DFT results

formula  space group  system  theory  result  experiment
tetragonal zirconium silicon sulfide (ZrSiS)  P4/nmm  (001) plane strained biaxially by -0.5%  DFT (LDA)  lattice constant a 3.474 Å; lattice constant c 8.008 Å; density 5.201 g/cm³; mean distance to the nearest neighbour 2.558 Å; shortest distance from S to its first shell of neighbours 2.608 Å; longest distance from S to its first shell of neighbours 2.799 Å  unstrained ZrSiS (tetragonal layered, P4/nmm): a = 3.544, c = 8.055 Å (powder XRD); unstrained ZrSiS (tetragonal, P4/nmm): density = 4.96 g/cm³ (calculated from X-ray cell)
monoclinic NbV2TiO8  C2/m  -  hybrid DFT (HSE06)  net magnetic moment 0.25 μB per atom  -
trigonal ReWS4  P-3m1  -  rev-vdW-DF2  volume 17.9 Å³ per atom  -
tetragonal AlFeCe2O6  P4/mmm  -  PET-OMat-S (machine-learned potential)  volume 11.4 Å³ per atom  -